Computed values

| Compound | Theory | Result | observed |
|---|---|---|---|
| hexagonal InGaO$_{3}$ | DFT-PBE | cell volume per atom 12 Å³/atom | volume 11.42 Å³/atom (diffraction) |
| B2 TmCd | BLYP | isotropic shear modulus 23.0 GPa; effective isotropic Young modulus Y 60.5 GPa; Poisson's ratio of a randomly oriented polycrystal 0.315; c$_{11}$ 70.4 GPa; c$_{12}$ 46.6 GPa; c$_{13}$ 46.6 GPa | - |